willemite-II silicon nitride (space group I-43d), under an applied pressure of 4 GPa by GGA-PBEsol -> length of lattice vector a 6.425 Å, density 3.514 g/cc, avg. NN distance rNN 1.740 Å, shortest N nearest-neighbour distance 1.740 Å, longest N–X distance (X = first-shell neighbor) 1.740 Å, volume strain εV -1.488 % [experiment: Si3N4 (phase not stated) at ambient pressure: density = 3.18 g/cm³ (whiskers)]
MnFeCo6 (space group P4/mmm) by LDA -> length of lattice vector a 3.391 Å, c-axis lattice parameter 6.788 Å, density 9.881 g/cc, avg. NN distance rNN 2.388 Å
YNbO4 (space group Cmmm), at 3 GPa by r²SCAN -> length of lattice vector a 6.875 Å, b-axis lattice constant 7.065 Å, c-axis lattice parameter 3.221 Å, density 5.217 g/cc, avg. NN distance rNN 2.015 Å, shortest Nb nearest-neighbour distance 1.931 Å [experiment: YNbO4 (C2/c) at ambient pressure: density = 5.52 g/cm³]
Cs2AuInBr6 (space group Fm-3m), under an applied pressure of 1.5 GPa by GGA-PBEsol -> length of lattice vector a 10.78 Å, density 5.607 g/cc, avg. NN distance rNN 2.913 Å, mean Au-site bond distance (CN = 6) 2.703 Å
rhombohedral NaAsF6 (space group R-3) by GGA-PBEsol (remark: doubtful) -> length of lattice vector a 5.276 Å [experiment: a = 5.336, c = 13.979 Å (powder XRD)]
W3Ag (space group Cmmm), at 1.5 GPa by GGA-PBEsol -> length of lattice vector a 3.181 Å, b-axis lattice constant 4.377 Å, c-axis lattice parameter 9.093 Å, density 17.30 g/cc, avg. NN distance rNN 2.705 Å, shortest W nearest-neighbour distance 2.705 Å
InAl2NP2 (space group I-4m2) by GGA-PBE -> length of lattice vector a 3.762 Å, c-axis lattice parameter 15.39 Å, density 3.732 g/cc, avg. NN distance rNN 2.220 Å
K2TeBrF6 (space group Fm-3m), under an applied pressure of 3 GPa by r²SCAN -> length of lattice vector a 9.406 Å, density 3.191 g/cc, avg. NN distance rNN 2.336 Å, shortest K nearest-neighbour distance 3.344 Å, longest K–X distance (X = first-shell neighbor) 3.344 Å, volume strain εV -11.89 %
ilmenite-type magnesium metagermanate (space group R-3), under an applied pressure of 2.5 GPa by r²SCAN -> length of lattice vector a 4.927 Å, c-axis lattice parameter 13.65 Å, density 5.032 g/cc, avg. NN distance rNN 1.890 Å, mean Ge-site bond distance (CN = 6) 1.904 Å [experiment: MgGeO3 (ilmenite, R-3) at ambient pressure: a = 4.936, c = 13.76 Å, density = 4.97 g/cm³]
PtSe2 (platinum diselenide), sheet by GGA-PBEsol -> length of lattice vector a 3.700 Å, avg. NN distance rNN 2.499 Å, thickness d from the bottommost to the topmost atom 2.592 Å
SbYS3 (space group R3c), at 0.5 GPa by GGA-PBEsol -> length of lattice vector a 6.907 Å, c-axis lattice parameter 18.02 Å, density 4.105 g/cc, avg. NN distance rNN 2.662 Å, mean Y-site bond distance (CN = 6) 2.717 Å
Tb3Ni8B6 (space group Fmmm) by GGA-PBE -> length of lattice vector a 5.037 Å, b-axis lattice constant 8.646 Å, c-axis lattice parameter 17.52 Å
MnRuCo2Pb2 (space group P-3m1), -0.75% uniaxial strain parallel to [1-100] by GGA-PBE -> length of lattice vector a 4.387 Å, c-axis lattice parameter 5.700 Å, density 11.97 g/cc, avg. NN distance rNN 2.671 Å, shortest Pb nearest-neighbour distance 2.634 Å, longest Pb–X distance (X = first-shell neighbor) 3.066 Å
ScCrWO6 (space group P321) by PBE+U -> length of lattice vector a 8.788 Å, c-axis lattice parameter 4.638 Å
SrHfCu8Ge2 (space group Cmmm), -2.4% biaxial strain in the (010) plane by GGA-PBEsol -> length of lattice vector a 4.820 Å, b-axis lattice constant 8.838 Å, c-axis lattice parameter 7.998 Å, density 8.964 g/cc, avg. NN distance rNN 2.501 Å, shortest Sr nearest-neighbour distance 2.842 Å
Zr4GeSb7 (space group Pm), +1.6% (001) biaxial strain by r²SCAN -> length of lattice vector a 7.450 Å, b-axis lattice constant 4.050 Å, c-axis lattice parameter 9.578 Å, density 7.411 g/cc, avg. NN distance rNN 2.961 Å, shortest Ge nearest-neighbour distance 2.816 Å
Mg3ZnTe4 (space group P-43m) by GGA-PBE -> length of lattice vector a 6.428 Å, density 4.055 g/cc, avg. NN distance rNN 2.744 Å, shortest Mg nearest-neighbour distance 2.811 Å, longest Mg–X distance (X = first-shell neighbor) 2.811 Å
ordered MoS1.25Se0.75 (space group P3m1), +1% (0001) biaxial strain by rev-vdW-DF2 -> length of lattice vector a 3.249 Å, c-axis lattice parameter 25.05 Å, density 5.664 g/cc, avg. NN distance rNN 2.451 Å, shortest Mo nearest-neighbour distance 2.419 Å, longest Mo–X distance (X = first-shell neighbor) 2.537 Å
Cu2Ti3TeP6O24 (space group R3), +1.5% (0001) biaxial strain by r²SCAN -> length of lattice vector a 8.793 Å, c-axis lattice parameter 20.81 Å, density 3.462 g/cc, avg. NN distance rNN 1.623 Å, shortest Cu nearest-neighbour distance 2.206 Å, longest Cu–X distance (X = first-shell neighbor) 2.369 Å
Sc2O2Se (space group I4/mmm), under an applied pressure of 6 GPa by GGA-PBEsol -> length of lattice vector a 3.537 Å, c-axis lattice parameter 10.99 Å, density 4.854 g/cc, avg. NN distance rNN 2.242 Å, shortest Sc nearest-neighbour distance 2.043 Å, longest Sc–X distance (X = first-shell neighbor) 2.043 Å
In2GaPAs2 (space group Imm2), +0.5% (100) biaxial strain by GGA-PBE -> length of lattice vector a 4.188 Å, b-axis lattice constant 4.244 Å, c-axis lattice parameter 18.04 Å, density 4.974 g/cc, avg. NN distance rNN 2.559 Å, shortest As nearest-neighbour distance 2.529 Å
CuPt-ordered In0.5Ga0.5P (space group R3m), under an applied pressure of 1 GPa by GGA-PBEsol -> length of lattice vector a 3.980 Å, c-axis lattice parameter 19.60 Å, density 4.566 g/cc, avg. NN distance rNN 2.392 Å
HfSSe, sheet by r²SCAN -> length of lattice vector a 3.702 Å, b-axis lattice constant 6.403 Å, avg. NN distance rNN 2.583 Å, thickness d from the bottommost to the topmost atom 3.187 Å, shortest Se nearest-neighbour distance 2.663 Å, longest Se–X distance (X = first-shell neighbor) 2.669 Å
YScAlN3 (space group Imm2), under an applied pressure of 8 GPa by GGA-PBEsol -> length of lattice vector a 3.106 Å, b-axis lattice constant 4.562 Å, c-axis lattice parameter 9.331 Å, density 5.097 g/cc, avg. NN distance rNN 2.129 Å, shortest N nearest-neighbour distance 2.056 Å
ordered MoSe0.5Te1.5 (space group P3m1), under an applied pressure of 2 GPa by rev-vdW-DF2 -> length of lattice vector a 3.446 Å, c-axis lattice parameter 13.44 Å, density 7.856 g/cc, avg. NN distance rNN 2.661 Å, shortest Te nearest-neighbour distance 2.709 Å, longest Te–X distance (X = first-shell neighbor) 2.721 Å
Nb2MoReS8 (space group Pmm2), +1.6% uniaxial strain along [100] by PBE+D3(BJ) -> length of lattice vector a 3.255 Å, b-axis lattice constant 11.91 Å, c-axis lattice parameter 5.533 Å, density 5.608 g/cc, avg. NN distance rNN 2.408 Å, shortest Nb nearest-neighbour distance 2.441 Å
TlFeNbO4 (space group P4322) by PBE+U -> length of lattice vector a 6.746 Å, c-axis lattice parameter 9.237 Å
YTlOSe (space group Pmm2) by GGA-PBE -> length of lattice vector a 3.808 Å, b-axis lattice constant 4.630 Å, c-axis lattice parameter 6.700 Å, density 5.457 g/cc, avg. NN distance rNN 2.501 Å, shortest Tl nearest-neighbour distance 2.957 Å
Hf2ZrS5Te (space group P3m1) by PBE+D3(BJ) -> length of lattice vector a 3.640 Å, c-axis lattice parameter 17.75 Å, density 6.002 g/cc, avg. NN distance rNN 2.578 Å, shortest S nearest-neighbour distance 2.505 Å, longest S–X distance (X = first-shell neighbor) 2.568 Å
KFe2BiAs (space group I4mm) by GGA-PBEsol -> length of lattice vector a 3.567 Å, c-axis lattice parameter 16.76 Å, density 6.769 g/cc, avg. NN distance rNN 2.606 Å, shortest Fe nearest-neighbour distance 2.370 Å, longest Fe–X distance (X = first-shell neighbor) 2.678 Å
PbMg2I6 (space group R3m), -1.6% uniaxial strain parallel to [0001] by PBE+D3(BJ) -> length of lattice vector a 4.239 Å, c-axis lattice parameter 61.78 Å, density 5.270 g/cc, avg. NN distance rNN 3.025 Å, shortest I nearest-neighbour distance 2.939 Å, longest I–X distance (X = first-shell neighbor) 3.197 Å
MgMn3Cr4O12 (space group Im-3) by PBE+U -> length of lattice vector a 7.435 Å